Formula; Space group; System; Theory; Remark; Result; experiment
cubic In2O (indium suboxide); Pn-3m; -; AM05; -; "density of states within about 0.2 eV of the Fermi energy 0.537 states/eV per atom; c11 62.90 GPa; c12 42.30 GPa; c44 -10.97 GPa"; -
ZnCo2Te4; Fd-3m; -; PET-OMat-S (machine-learned potential); -; bulk modulus 62 GPa; -
rhombohedral BiNaO6Zr2; R3; (10-10) plane strained biaxially by +2%, remaining dimensions unchanged; r²SCAN; without LO-TO splitting; highest Γ-point phonon frequency 757 cm⁻¹; -
rhombohedral ordered Mg0.5Zn0.5O; R-3m; -; SCAN; doubtful: it includes the strain energy of another functional's geometry; ΔE relative to Pmn21 -11.34 meV/atom; -
tetragonal ordered Sn0.5Si0.5O2; I41/a; -; GW (G0W0@PBE); -; calculated direct gap Eg,dir 3.770 eV; -
t-selenium; -; -; GGA-PBE; -; "theoretical density 4.470 g cm⁻³; average nearest-neighbor distance 2.405 Å; cell length c 5.052 Å; mean bond length between the Se site and its 2 nearest neighbours 2.405 Å"; density = 4.82 g/cm³ (298 K), a = 4.368, c = 4.958 Å (trigonal chain structure, x-ray diffraction)
InGaAs2; P3m1; -1.5% biaxial strain in the (0001) plane; PET-OMat-S (machine-learned potential); without LO-TO splitting; highest Γ-point phonon frequency 236 cm⁻¹; -
ordered Zr0.5Ti0.5Se2; -; two-dimensional structure, in-plane strain: -1%, biaxial; GGA-PBE; -; work function 5.28 eV; -
trigonal ordered In0.5Ga0.5S; P-3m1; -; r2SCAN+rVV10; -; calculated direct gap Eg,dir 1.499 eV; -
orthorhombic Ge4HfNb; F222; (001) plane strained biaxially by +3%, remaining dimensions unchanged; GGA-PBE; -; "density of states within about 0.2 eV of the Fermi energy 0.339 states/eV per atom; E_strain 22.65 meV/atom; mean in-plane stress σ∥ (positive = tensile) 6.757 GPa"; -
rhombohedral Cl6CrK3Na; R-3m; -; LDA; -; "density of states within about 0.4 eV of the Fermi energy 0.237 states/eV per atom; spin polarisation near the Fermi level 100 %; maximum spin magnetic moment on a single atom 3.384 μ_B"; -
trigonal SiC2 (silicon dicarbide); P-3m1; under biaxial strain of -0.5% in the (0001) plane; GGA-PBEsol; -; out-of-plane strain normal to (0001) 0.146 %; -
cubic Cs2RuCl6 (cesium hexachlororuthenate(IV)); Fm-3m; ε_[001] = +1.5%, uniaxial; GGA-PBEsol; -; "theoretical density 3.728 g cm⁻³; average nearest-neighbor distance 2.598 Å; minimum first-shell coordination distance d_min of Cs 3.558 Å; longest Cs–neighbour distance in the first coordination sphere 3.591 Å; mean transverse normal strain -0.462 %"; -
rhombohedral ordered Hf0.5Zr0.5C; R-3m; ε_[1-100] = -1.2%, uniaxial; GGA-PBE; -; mean atomic volume 12.7 Å3/atom; -
Cd3Hf2SnO9; P3m1; -; MACE-MPA-0 (machine-learned potential); -; formation energy from the elements -2.09 eV/atom; -
monoclinic Al2InN6Sc3; C2; ε_[001] = -2%, uniaxial; r²SCAN; -; calculated energy band gap 1.60 eV; -
rhombohedral HfTa4C5 (tetratantalum hafnium pentacarbide); R-3m; -; r²SCAN; doubtful: it includes the strain energy of another functional's geometry; formation energy from the elements -0.84 eV/atom; -
MnVO4; P21/c; +1.6% biaxial strain in the (010) plane; GGA-PBE; -; "a 5.446 Å; length of lattice vector b 4.448 Å; cell length c 5.483 Å; theoretical density 4.692 g cm⁻³; average nearest-neighbor distance 1.905 Å; minimum first-shell coordination distance d_min of O 1.885 Å"; -
tetragonal Mo4Nb2NiW; P4/mmm; (001) plane strained biaxially by +1.5%, remaining dimensions unchanged; PET-MAD-S 1.6 (machine-learned potential); -; "E_strain 8.760 meV/atom; mean in-plane stress σ∥ (positive = tensile) 5.857 GPa"; -
Ge2Ga2O5; P-3m1; -; GW (G0W0@PBEsol); -; calculated direct gap Eg,dir 1.472 eV; -
rhombohedral ordered GaTe0.5Se0.5; R3m; -; r2SCAN+D3(BJ); -; mean atomic volume 27.3 Å3/atom; -
orthorhombic B5Co5Mn2Ta3; Pmmn; -; GGA-PBE; -; net magnetization 0.23 μB per atom; -
MgZnSn2O6; R3; at 8 GPa; HSE06@PBE; -; calculated energy band gap 4.03 eV; -
monoclinic O6SnSr2Zr; C2/m; -; SevenNet-0 (machine-learned potential); without LO-TO splitting; highest Γ-point phonon frequency 734 cm⁻¹; -
WMoSe4; P-6m2; +3% biaxial strain in the (0001) plane; PBE+D3(BJ); -; mean atomic volume 20.8 Å3/atom; -
rhombohedral Cd2MgS5Zn2; R3m; -; MACE-MPA-0 (machine-learned potential); -; mean atomic volume 23.2 Å3/atom; -
β-Si3N4; P63/m; started as P63/m; PBEsol+D3(BJ); doubtful: it includes the strain energy of another functional's geometry; formation energy from the elements -1.34 eV/atom; formation enthalpy = -828 kJ/mol (powder, 298.15 K, fluorine combustion calorimetry)
orthorhombic Cu4LaNi; Cmmm; -; CHGNet 0.3.0 (machine-learned potential); -; mean atomic volume 15.3 Å3/atom; -
monoclinic InLa2O6Sc; P21/c; under biaxial strain of -1.2% in the (001) plane; MACE-MPA-0 (machine-learned potential); -; "E_strain 3.143 meV/atom; mean in-plane stress σ∥ (positive = tensile) -3.020 GPa"; -
orthorhombic CrCu2F7Mg; Imma; -; PBE+U; -; net magnetization 0.27 μB per atom; -
cubic Fe3Mn; Pm-3m; under biaxial strain of +1% in the (001) plane; MACE-MPA-0 (machine-learned potential); -; minimum optical phonon frequency ω_min at the Γ point (imaginary modes negative) 131.0 cm⁻¹; -
hexagonal NaNbS2; P63/mmc; -; GGA-PBE; -; "theoretical density 4.135 g cm⁻³; average nearest-neighbor distance 2.589 Å; a 3.420 Å; cell length c 14.27 Å; mean bond length between the S site and its 3 nearest neighbours 2.512 Å"; a = 3.366, c = 14.52 Å (diffraction)